Calculated properties

La2TeH4 (space group R-3m) | r²SCAN | elastic constant C13 27.73 GPa | elastic constant C33 129.3 GPa | elastic constant C44 31.62 GPa | Poisson's ratio (Voigt–Reuss–Hill average) 0.235 | v_L (polycrystal) 4.573 km/s | isotropic aggregate V_S 2.691 km/s
Ba2CuZnGe2 (space group P-6m2) | LDA+SOC (remark: doubtful: it includes the strain energy of another functional's geometry) | heat of formation -0.4 eV/atom
C6Br4O6Ru2 (space group C2/m, monoclinic), P = 1 GPa | r²SCAN+D3(BJ) | lowest zone-center optical phonon frequency (negative if imaginary) 37.93 cm-1
Cs2K2Cd4AsP3 (space group Cm, monoclinic), P = 1 GPa | CHGNet 0.3.0 (machine-learned potential) | mean atomic volume 30 Å³/atom
Y4AsP2Se (space group P2/m, monoclinic), (001) plane strained biaxially by +1.5%, remaining dimensions unchanged | PBEsol | lowest zone-center optical phonon frequency (negative if imaginary) 100.3 cm-1
TaW7 (space group P4/mmm, tetragonal) | LDA (remark: doubtful: it includes the strain energy of another functional's geometry) | heat of formation 0.0 eV/atom
CdZn3S4 (space group P-4m2, tetragonal) | HSE06 | calculated E_g (direct) 2.898 eV [experiment: Cd0.25Zn0.75S (alloy, P63mc): band gap = 3.2 eV (film, optical absorption)]
ScNi4Cu (space group F-43m, cubic), P = 6 GPa | HSE06 (remark: without LO-TO splitting) | highest phonon wavenumber at q = 0 (without LO–TO splitting) 415 cm-1
Mn2SiSe4 (space group Cmmm, orthorhombic) | r²SCAN | mean atomic volume 21 Å³/atom
Re3SnS6Se2 (space group P3m1, trigonal) | HSE06+D3(BJ) | calculated band-gap energy 0.0 eV
TaMoPt4 (space group Pmmm, orthorhombic) | HSE06 | elastic Debye temperature θ_D 364.0 K
Mg2In2BrCl5 (space group I4/mmm) | r²SCAN | mean atomic volume 25 Å³/atom
In3Ga2As4Bi (space group R3m, rhombohedral) | PET-OMAD-S (machine-learned potential) | polycrystalline shear modulus in the Voigt-Reuss-Hill approximation 20.37 GPa | Hill Young's modulus E_H 53.79 GPa | elastic constant C11 76.39 GPa | elastic constant C12 35.41 GPa | elastic constant C13 32.65 GPa | elastic constant C33 96.76 GPa
silver indium selenide (space group R-3m, rhombohedral), (11-20) biaxial strain, ε = -1.5% | HSE06 | mean atomic volume 22 Å³/atom [experiment: unstrained AgInSe2 (I-42d): volume = 27.00 Å³/atom (diffraction)]
ZrP2O6F2 (space group P-3m1, trigonal) | rVV10 | heat of formation -2.8 eV/atom
LiSr2CuO4 (space group P4/mmm, tetragonal) | SevenNet-0 (machine-learned potential) | elastic constant C44 36.18 GPa | Poisson's ratio (Voigt–Reuss–Hill average) 0.280 | v_L (polycrystal) 5.569 km/s | isotropic aggregate V_S 3.080 km/s | elastic Debye temperature θ_D 428.4 K
HfSnS4 (space group C2/c, monoclinic) | r²SCAN | m_h* (harmonic average over directions) 0.801 m₀
tricobalt nitride (space group P6322, hexagonal), +1.5% uniaxial strain parallel to [0001] | WC | magnetization M 0.7 μ_B/atom
TaRu2In (space group Fm-3m, cubic) | r²SCAN | cell length a 6.329 Å | density ρ 13.04 g cm⁻³ | mean nearest-neighbour distance 2.741 Å
Pd2Pt2Al (space group C2/m) | MACE-MPA-0 (machine-learned potential) | polycrystalline shear modulus in the Voigt-Reuss-Hill approximation 43.75 GPa | Hill Young's modulus E_H 121.9 GPa | Poisson's ratio (Voigt–Reuss–Hill average) 0.393 | v_L (polycrystal) 4.237 km/s | isotropic aggregate V_S 1.777 km/s | elastic Debye temperature θ_D 242.1 K
IrAu3 (space group Pm-3m, cubic) | PBEsol (remark: doubtful) | density of states within about 0.2 eV of the Fermi energy 0.857 states/eV per atom
KRbMg2As2 (space group P4mm, tetragonal) | PBEsol | elastic Debye temperature θ_D 255.7 K
Al3PSb2 (space group I-4m2, tetragonal), (001) plane strained biaxially by -4.5%, remaining dimensions unchanged | PET-OMAD-S (machine-learned potential) | strain energy 48.49 meV/atom | direction-averaged in-plane stress σ_ip (positive for tension) -7.324 GPa
Ga2In5As2Sb5 (space group R3m, rhombohedral) | HSE06 | calculated band-gap energy 0.0 eV